* BaZrO₂Se in P4/mmm: PET-MAD-S 1.6 (machine-learned potential) lowest optical phonon at the zone centre (negative if imaginary) -107.9 cm⁻¹
* Ta2NbCo9 in P4/mmm: MACE-MPA-0 (machine-learned potential) lowest optical phonon at the zone centre (negative if imaginary) 91.81 cm⁻¹
* Bi₂RuAlO₆ in R3̄: PET-OMat-S (machine-learned potential) lowest optical phonon at the zone centre (negative if imaginary) 94.41 cm⁻¹
* LaIrGe₃ in I4mm, at 6 GPa: MACE-MPA-0 (machine-learned potential) lowest optical phonon at the zone centre (negative if imaginary) 90.40 cm⁻¹
* AuPdIn in F4̄3m: PET-OMAD-S (machine-learned potential) lowest optical phonon at the zone centre (negative if imaginary) 115.3 cm⁻¹
* anatase-type ZrO₂, uniaxial strain ∥ [001]: -0.75%: DFT (PBEsol) lowest optical phonon at the zone centre (negative if imaginary) 129.7 cm⁻¹, mean electronic relative permittivity 4.480, long-wavelength refractive index (mean over directions) 2.117, birefringence (extraordinary less ordinary index) -0.047 [experiment: unstrained ZrO2 (baddeleyite, P21/c): size of the birefringence = 0.07 (single crystal, at 589 nm); unstrained ZrO2 (phase not stated): electronic permittivity = 4.8 (refractive index squared), refractive index = 2.19]
* InNO₄ in P3₂21: SevenNet-l3i5 (machine-learned potential) lowest optical phonon at the zone centre (negative if imaginary) -60.37 cm⁻¹
* Ba₂TiNbO₆ in P4/mmm: MACE-MPA-0 (machine-learned potential) lowest optical phonon at the zone centre (negative if imaginary) -98.32 cm⁻¹
* AlGa₃P₄ in P4̄3m, (001) biaxial strain, ε = +3%: DFT (PBEsol) lowest optical phonon at the zone centre (negative if imaginary) 97.45 cm⁻¹
* Sc₂O₃ in R3̄c, uniaxially strained by +2% along [0001], zero transverse strain: DFT (PBEsol) lowest optical phonon at the zone centre (negative if imaginary) 194.9 cm⁻¹, mean electronic relative permittivity 4.820, long-wavelength refractive index (mean over directions) 2.195, birefringence (extraordinary less ordinary index) -0.069 [experiment: unstrained Sc2O3 (Ia-3): electronic permittivity = 3.96 (square of refractive index), refractive index = 1.9943 (single crystal, at 589.3 nm, small-prism refractometry)]
* BiSbSeTe₂ in R3m, (0001) biaxial strain, ε = -0.75%: PET-OMAD-S+D3(BJ) (machine-learned potential) lowest optical phonon at the zone centre (negative if imaginary) 48.89 cm⁻¹
* In₂PAs in P4̄m2: DFT (PBEsol) lowest optical phonon at the zone centre (negative if imaginary) 56.71 cm⁻¹